Calculated properties

PBE predicts that D03-ordered Fe₃Al has a density of states within about 0.2 eV of the Fermi level of 0.886 states/eV per atom, a mean Fermi velocity of 2.541 10⁵ m/s, a spin polarisation near the Fermi level of -48.28 % and a largest spin moment on one atom of 2.403 μB. In the lab, it shows an ordered moment of 2.14 μB (for Fe, Fe I site).

MACE-MPA-0 (machine-learned potential) predicts that Mn₂TiSnO₆ in R3 (remark: without LO-TO splitting) has a top optical phonon of 679 cm⁻¹.

PBE gives ordered Zr₀.₅Ti₀.₅O₂ in Cmmm ((001) plane strained biaxially by -1%) (remark: doubtful) a mean electron mass of 0.97 electron masses.

LDA predicts that proustite Ag₃AsS₃ (remark: doubtful: it includes the strain energy of another functional's geometry) has an energy of formation of -0.12 eV per atom. Measurements on Ag3AsS3 (R3c) find a formation enthalpy of -111.3 kJ/mol, or -0.1648 eV/atom (powder, 298 K, high-temperature reaction calorimetry).

PBEsol predicts that Sn₂Pb₃Si₃ in R3m ((0001) plane strained biaxially by +2%, remaining dimensions unchanged) has a density of states within about 0.2 eV of the Fermi level of 0.136 states/eV per atom, an energy relative to the unstrained cell of 8.040 meV/atom and a mean in-plane stress, positive in tension of 1.863 GPa.

LDA+U predicts that grattarolaite (Fe₃PO₇) ((0001) plane strained biaxially by +2.4%, remaining dimensions unchanged) (remark: not the ground state) has a net moment of 1.36 μB per atom.

LDA gives ScCuH₂F₂ in R3m (remark: doubtful: the gap is so narrow that the bands may be crossed or inverted) a computed smallest direct gap of 0.461 eV.

r²SCAN predicts that Zr₂N₂O in P2₁/m (starting from the P21/m structure) has an energy of formation of -2.31 eV per atom.

PBEsol gives willemite-II Si3N4 in I-43d (remark: without LO-TO splitting) a top optical phonon of 921 cm⁻¹. Experimentally, Si3N4 (P63/m) has a highest zone-centre phonon of 1047 cm⁻¹ (Raman).

vdW-DF gives HfSiO₄ in R3̄m a hole mass (harmonic mean over directions) of 0.966 m_e.

PBE+D3(BJ) gives WMoS₂Se₂ in Pm ((001) plane strained biaxially by -3%) a computed smallest direct gap of 1.233 eV. In experiments on WMoS2Se2 (alloy, P63/mmc), the optical gap is 1.74 eV (nanostructure, UV-Vis absorbance).

r²SCAN predicts that A15 Nb₃Ge ((110) plane strained biaxially by -1%) has a volume of 16.9 Å³ per atom. When unstrained Nb3Ge (Pm-3n) is measured, the volume is 17.25 Å³/atom (diffraction).

PBE gives Ti₂MnFe in P4/mmm a net moment of 0.14 μB per atom.

PBEsol gives TiO2 in Fd-3m a Poisson's ratio (Hill average) of 0.224, a longitudinal speed of sound in a polycrystal of 7.639 km/s, a transverse speed of sound in a polycrystal of 4.557 km/s and an elastic Debye temperature of 654.8 K. In experiments on TiO2 (phase not stated), the longitudinal speed of sound is 9.26 km/s (298 K). In experiments on TiO2 (rutile, P42/mnm), the Poisson's ratio is 0.281 (single crystal, 298 K, Hill average from single-crystal constants, Brillouin scattering), the transverse speed of sound is 5.4 km/s (single crystal) and the Debye temperature is 780.1 K (298 K, from elastic constants, Hill average of single-crystal elastic constants, ultrasonic pulse).

r²SCAN gives sphalerite-type CdSe a computed band gap of 1.02 eV. Experimentally, it has a band gap of 1.71 eV (zinc blende).

PBE+D3(BJ) gives HfCl₄ in P2/c an energy of formation of -1.95 eV per atom. In experiments on it, the formation enthalpy is -237 kcal/mol (298 K).

r²SCAN predicts that CrN in I4/mmm (applied [110]–[001] shear of +1.5%) (remark: doubtful) has a density of states within about 0.4 eV of the Fermi level of 0.102 states/eV per atom.

LDA gives Rb2ClI in R-3m a density of 3.617 g/cm³, a mean distance to the nearest neighbour of 3.306 Å, a lattice constant a of 4.741 Å, a lattice constant c of 23.58 Å and a mean distance from the Rb site to its 6 nearest neighbours of 3.375 Å.

EAM (force field) predicts that Fe₃Pt₂Ni₃ in P4mm has a volume of 11.6 Å³ per atom.

PBE gives cubic perovskite PbZrO₃ (remark: doubtful) a hole mass (harmonic mean over directions) of 1.643 m_e.

PBEsol predicts that Ga₂Al₄AsPSb₄ in P3m1 ((0001) plane strained biaxially by -2.4%) (remark: doubtful: the gap is so narrow that the bands may be crossed or inverted) has a computed smallest direct gap of 0.076 eV.

PBEsol gives Pb₄SnSe₅ in I4/mmm ((001) plane strained biaxially by +2.4%) an energy relative to the unstrained cell of 13.45 meV/atom and a mean in-plane stress, positive in tension of 3.038 GPa.

PBE+D3(BJ) predicts that In₄TeSe₂S in R3m ((0001) plane strained biaxially by -1.5%) has a mean electron mass of 0.08 electron masses.

PBE predicts that Cu3Au-type Ni₃Pt has a bulk modulus of 194 GPa.

AM05 gives TiNb₂S₄Se₂ in P3̄m1 a density of states within about 0.2 eV of the Fermi level of 0.488 states/eV per atom.

PBE gives Na₅LiF₆ in C2/m (under uniaxial strain of -1% in the [100] direction) (remark: doubtful) a hole mass (harmonic mean over directions) of 2.567 m_e.

PBEsol gives Sn₂GeSiO₈ in Pm ((001) plane strained biaxially by +3%) a mean electron mass of 0.21 electron masses.

PBE predicts that Hf2CoCu in P4/mmm (on the lattice of Ti2CoCu) has a net moment of 0.00 μB per atom.

PBE+D3(BJ) gives GaAs a volume of 23.1 Å³ per atom. When it is measured, the volume is 22.59 Å³/atom (diffraction).

MACE-MPA-0 (machine-learned potential) predicts that Ti₂SiGeN₄O₂ in P1 ((001) plane strained biaxially by -1%) has an energy relative to the unstrained cell of 1.100 meV/atom and a mean in-plane stress, positive in tension of -1.143 GPa.

r²SCAN gives ordered Ga₀.₇₅Al₀.₂₅Sb in P4̄m2 a volume of 29.0 Å³ per atom.

PBE predicts that WSSe in P3m1 has a computed band gap of 0.78 eV. Measurements on WSSe (P3m1) find an optical gap of 1.89 eV (film, 1 layer, 4 K, reflectance contrast and photoluminescence).